Computed values

compound	symmetry	expt.	theory	remark	result
Zr2PbSi	Pmn2_1, orthorhombic	-	MACE-MPA-0 (machine-learned potential)	-	GH 42.94 GPa; Hill-averaged Young's modulus 109.9 GPa; Hill-averaged Poisson ratio 0.280; polycrystalline P-wave velocity 4.169 km s⁻¹; vt (polycrystal) 2.303 km s⁻¹; Debye temperature from elastic constants 275.1 K
Al3As2Sb	P3m1, trigonal	-	DFT (PBE)	-	GH 34.17 GPa; Hill-averaged Young's modulus 86.02 GPa; c11 108.7 GPa; c12 38.79 GPa
Nb2Rh5Cu2Al5	P4mm, tetragonal	-	SevenNet-0 (machine-learned potential)	-	GH 32.54 GPa; Hill-averaged Young's modulus 91.77 GPa; c11 202.9 GPa; c12 160.8 GPa; c13 152.2 GPa; c33 194.7 GPa
ordered Sn0.6Si0.1Ge0.3	Pm, monoclinic	-	PET-OMat-S (machine-learned potential)	-	GH 26.20 GPa; Hill-averaged Young's modulus 65.04 GPa; maximum phonon frequency at Γ (simulation cell) 338.9 cm-1; energy of mixing ΔE_mix (reference states: Sn3Ge2 and Sn3Si2, both in space group Cm) 2.201 meV per atom; Hill-averaged Poisson ratio 0.241; calculated Vickers hardness (empirical relation) 3.956 GPa
In2Ga4PSbAs4	Pm, monoclinic	-	SevenNet-l3i5 (machine-learned potential)	-	GH 27.22 GPa; Hill-averaged Young's modulus 69.67 GPa; maximum phonon frequency at Γ (simulation cell) 330.8 cm-1; energy of mixing ΔE_mix (reference states: In2Ga4PAs5 and In2Ga4PSb5, both in space group Pm) 6.713 meV per atom; Hill-averaged Poisson ratio 0.280; calculated Vickers hardness (empirical relation) 4.110 GPa
Hf2SnSiO8	P-1, triclinic	-	MACE-MPA-0 (machine-learned potential)	-	GH 93.22 GPa; Hill-averaged Young's modulus 246.4 GPa; maximum phonon frequency at Γ (simulation cell) 770.2 cm-1; Hill-averaged Poisson ratio 0.322; polycrystalline P-wave velocity 6.512 km s⁻¹; vt (polycrystal) 3.339 km s⁻¹
In5Ga2AlP8	Pm, monoclinic	-	PET-OMAD-S (machine-learned potential)	-	GH 33.09 GPa; Hill-averaged Young's modulus 85.65 GPa
Ga3AlAs2PSb	Pm, monoclinic	-	PET-OMat-S (machine-learned potential)	-	GH 37.76 GPa; Hill-averaged Young's modulus 93.55 GPa; maximum phonon frequency at Γ (simulation cell) 384.6 cm-1; energy of mixing ΔE_mix (reference states: Ga3AlAs3Sb and Ga3AlP3Sb, both in space group Pmm2) 5.838 meV per atom
Bi2Te3	R-3m, rhombohedral	shear modulus 18 GPa (polycrystal, 300 K, resonant ultrasound), Young's modulus 32 GPa, C11 68.47 GPa (single crystal, 300 K), C12 21.77 GPa (single crystal, 300 K), C13 27.04 GPa (single crystal, 300 K), C33 52 GPa (Brillouin scattering near the c axis)	PBE+D3(BJ)	-	GH 23.01 GPa; Hill-averaged Young's modulus 57.37 GPa; c11 75.27 GPa; c12 18.59 GPa; c13 27.12 GPa; c33 47.66 GPa
CoNiCu	I4mm, tetragonal	-	PET-OMat-S (machine-learned potential)	-	GH 77.18 GPa; Hill-averaged Young's modulus 201.8 GPa; c11 307.1 GPa; c12 78.79 GPa; c13 143.2 GPa; c33 229.0 GPa
RuNiGeSi	P2_1, monoclinic	-	DFT (PBEsol)	-	GH 90.23 GPa; Hill-averaged Young's modulus 235.9 GPa; Hill-averaged Poisson ratio 0.307
ordered Mo0.5W0.5Si2	Cmmm, orthorhombic	-	PET-OMat-S (machine-learned potential)	-	GH 159.7 GPa; Hill-averaged Young's modulus 381.7 GPa; Hill-averaged Poisson ratio 0.195; polycrystalline P-wave velocity 7.276 km s⁻¹; vt (polycrystal) 4.477 km s⁻¹; Debye temperature from elastic constants 615.8 K
InAl3AsPSb2	Pmm2	-	PET-MAD-S 1.6 (machine-learned potential)	-	GH 30.42 GPa; Hill-averaged Young's modulus 77.62 GPa; maximum phonon frequency at Γ (simulation cell) 383.2 cm-1; energy of mixing ΔE_mix (reference states: InAl3As2Sb2 and InAl3P2Sb2, both in space group Pmm2) -0.390 meV per atom; Hill-averaged Poisson ratio 0.276; calculated Vickers hardness (empirical relation) 4.594 GPa
ordered Hf0.5Zr0.5N	Pm, monoclinic	-	PET-OMat-S (machine-learned potential)	-	GH 133.3 GPa; Hill-averaged Young's modulus 338.0 GPa; Hill-averaged Poisson ratio 0.268
In2Ga2As3N	Pm	-	PET-MAD-S 1.6 (machine-learned potential)	-	GH 34.17 GPa; Hill-averaged Young's modulus 88.40 GPa; maximum phonon frequency at Γ (simulation cell) 539.6 cm-1; energy of mixing ΔE_mix (reference states: InGaN2 and InGaAs2, both in space group Pmc21) 123.8 meV per atom
Ga2AlN2As	P3m1, trigonal	-	PET-OMat-S (machine-learned potential)	-	GH 49.96 GPa; Hill-averaged Young's modulus 130.1 GPa; c11 172.2 GPa; c12 69.62 GPa; c13 70.19 GPa; c33 225.2 GPa
TiMoCS	P-6m2, hexagonal	-	PET-OMat-S (machine-learned potential)	-	GH 103.1 GPa; Hill-averaged Young's modulus 262.7 GPa; c11 330.4 GPa; c12 110.7 GPa; c13 135.7 GPa; c33 313.0 GPa
SiSbAsO7	P6_3, hexagonal	-	SevenNet-0 (machine-learned potential)	-	GH 28.89 GPa; Hill-averaged Young's modulus 74.34 GPa; maximum phonon frequency at Γ (simulation cell) 963.2 cm-1; Hill-averaged Poisson ratio 0.286; polycrystalline P-wave velocity 4.990 km s⁻¹; vt (polycrystal) 2.730 km s⁻¹
Ta4V	Fmmm, orthorhombic	-	MACE-MPA-0 (machine-learned potential)	-	GH 45.00 GPa; Hill-averaged Young's modulus 125.3 GPa
VCo2NiSi2	Pmn2_1, orthorhombic	-	MACE-MPA-0 (machine-learned potential)	-	GH 66.75 GPa; Hill-averaged Young's modulus 179.7 GPa
CsZnBAsPO8	P1, triclinic	-	MACE-MPA-0 (machine-learned potential)	-	GH 14.62 GPa; Hill-averaged Young's modulus 36.88 GPa; maximum phonon frequency at Γ (simulation cell) 1093 cm-1; energy of mixing ΔE_mix (reference states: CsZnBP2O8 and CsZnBAs2O8, both in space group P-1) 2.214 meV per atom; Hill-averaged Poisson ratio 0.261; polycrystalline P-wave velocity 3.569 km s⁻¹
cubic BN	-	shear modulus 409 GPa (cubic, isotropic average), Young's modulus 900 GPa (cubic, polycrystal, sintered), C11 820 GPa, C12 190 GPa (cubic (c-BN)), C44 480 GPa (cubic), Poisson's ratio 0.15 (cubic)	r2SCAN meta-GGA	-	GH 402.2 GPa; Hill-averaged Young's modulus 898.9 GPa; c11 820.4 GPa; c12 177.2 GPa; c44 467.1 GPa; Hill-averaged Poisson ratio 0.117
In2Ga2P3As	Cmm2, orthorhombic	-	PBE+D3(BJ)-ATM	-	GH 37.67 GPa; Hill-averaged Young's modulus 95.71 GPa; Hill-averaged Poisson ratio 0.271; calculated Vickers hardness (empirical relation) 5.687 GPa; polycrystalline P-wave velocity 5.026 km s⁻¹; vt (polycrystal) 2.819 km s⁻¹
W2MoSi6	Fmmm, orthorhombic	-	SevenNet-0 (machine-learned potential)	-	GH 62.45 GPa; Hill-averaged Young's modulus 170.8 GPa; Hill-averaged Poisson ratio 0.368; polycrystalline P-wave velocity 5.919 km s⁻¹; vt (polycrystal) 2.706 km s⁻¹; Debye temperature from elastic constants 379.7 K
ordered Mg0.5Zn0.5O	R3m, rhombohedral	-	DFT (PBEsol)	-	GH 42.42 GPa; Hill-averaged Young's modulus 114.9 GPa; c11 212.1 GPa; c12 103.2 GPa; c13 82.50 GPa; c33 220.7 GPa
IrNiSi2	Pmc2_1, orthorhombic	-	MACE-MPA-0 (machine-learned potential)	-	GH 75.62 GPa; Hill-averaged Young's modulus 198.7 GPa
Ge5C3	P-43m, cubic	-	DFT (PBE)	doubtful	GH 89.98 GPa; Hill-averaged Young's modulus 217.5 GPa; c11 216.8 GPa; c12 78.09 GPa; c44 107.1 GPa; Hill-averaged Poisson ratio 0.208
Ru2HgSi	P4/mmm, tetragonal	-	PET-OMat-S (machine-learned potential)	-	GH 67.06 GPa; Hill-averaged Young's modulus 177.8 GPa; c11 295.2 GPa; c12 124.4 GPa; c13 123.0 GPa; c33 217.6 GPa
Ti3MoAl8	Imm2, orthorhombic	-	PET-OMat-S (machine-learned potential)	-	GH 62.28 GPa; Hill-averaged Young's modulus 157.7 GPa; Hill-averaged Poisson ratio 0.266
Nb4W2Ta3Mo	Amm2, orthorhombic	-	PET-OMat-S (machine-learned potential)	-	GH 46.25 GPa; Hill-averaged Young's modulus 128.9 GPa; maximum phonon frequency at Γ (simulation cell) 236.0 cm-1; energy of mixing ΔE_mix (reference states: Nb2WMo2 and Nb2WTa2, both in space group Fmm2) -24.56 meV per atom; Hill-averaged Poisson ratio 0.393; polycrystalline P-wave velocity 4.486 km s⁻¹
ordered Zr0.6Ti0.4N	C2/m, monoclinic	-	SevenNet-0 (machine-learned potential)	-	GH 113.8 GPa; Hill-averaged Young's modulus 301.4 GPa
MgZnSn4O10	Amm2, orthorhombic	-	MACE-MPA-0 (machine-learned potential)	-	GH 55.80 GPa; Hill-averaged Young's modulus 147.2 GPa; Hill-averaged Poisson ratio 0.320